Computed values

## orthorhombic Hf₂CdN in Cmcm
r²SCAN+rVV10 results
volume per atom: 16.2 Å3/atom

## B3 BeSe, (110) in-plane biaxial strain of -0.8%
PET-OMat-S (machine-learned potential) results
volume per atom: 17.2 Å3/atom

## CuMgPtSb in F-43m
PET-OMAD-S (machine-learned potential) results
volume per atom: 16.7 Å3/atom

## orthorhombic P₄Se₃O₄ in Amm2
HSE03 results
remark: doubtful: it relaxed to a cell whose proportions differ from the given one's by over 8%
volume per atom: 23.0 Å3/atom

## monoclinic Ag₃SbTe₄ in C2/m
DFT-r2SCAN results
volume per atom: 26.9 Å3/atom

## zinc-blende MgSe in F-43m, -2.4% biaxial strain in the (111) plane
MACE-MPA-0 (machine-learned potential) results
volume per atom: 26.3 Å3/atom

## tetragonal In₂Ga₃N₅ in I4̄m2
PET-MAD-S 1.6+D3(BJ) (machine-learned potential) results
volume per atom: 12.8 Å3/atom

## alpha-Ti in P63/mmc
TM results
volume per atom: 17.1 Å3/atom
experimental value: volume 17.66 Å³/atom (diffraction)